Computed values

CoNi7Si4 in P-3m1, at 20 GPa by GGA-PBE -> volume 10.1 Å³/atom
tetragonal dicobalt boride in I4/mcm, No. 140, under biaxial strain of +2% in the (001) plane by DFT-LDA -> volume 8.3 Å³/atom [measured: unstrained Co2B (I4/mcm): volume 8.85 Å³/atom (diffraction)]
cubic indium aluminum oxide (InAlO3) in Pm-3m, No. 221 by GGA-PBEsol -> volume 9.9 Å³/atom
AlW2 in Fmmm by GGA-PBEsol -> volume 15.3 Å³/atom
trigonal ZrReS3Te in P3m1, No. 156, under biaxial strain of -1.2% in the (0001) plane by PBE+D3(BJ) -> volume 20.3 Å³/atom
CoNi2RuSi4 in Pm, at 6 GPa by GGA-PBEsol -> volume 11.8 Å³/atom
tetragonal calcium titanium chromium oxide (Ca2TiCrO6) in I4/mmm, No. 139 by PBE+U -> volume 11.4 Å³/atom
rhombohedral zirconium titanium nitride (Zr2Ti3N5) in R-3m, No. 166 by DFT-LDA -> volume 10.1 Å³/atom
BaCaMg4P4 in P2/m by GGA-PBEsol -> volume 23.0 Å³/atom
α-tungsten monoboride in I4_1/amd, No. 141, -3% strain applied along the [110] axis by GGA-PBEsol -> volume 10.1 Å³/atom [measured: unstrained WB (I41/amd): volume 10.27 Å³/atom (diffraction)]
monoclinic Pt-Cu-Al compound PtCuAl5 in Cm, No. 8 by SevenNet-l3i5 (machine-learned potential) -> volume 15.3 Å³/atom
Sc2GaN3 in I4/mmm by PET-OMAD-S (machine-learned potential) -> volume 10.7 Å³/atom
tetragonal copper cadmium nitride (Cu2Cd2N) in P4/mmm, No. 123, at 1.5 GPa by GGA-PBE -> volume 15.8 Å³/atom
trigonal Pd3Ni5Ge2Si2 in P3m1, No. 156 by GGA-PBEsol -> volume 12.4 Å³/atom
rock-salt VO in Fm-3m by PET-OMAD-S (machine-learned potential) -> volume 8.8 Å³/atom [measured: volume 8.57 Å³/atom (diffraction)]
zinc-blende CdTe in F-43m by GGA-PBE -> volume 36.2 Å³/atom [measured: volume 34.01 Å³/atom (diffraction)]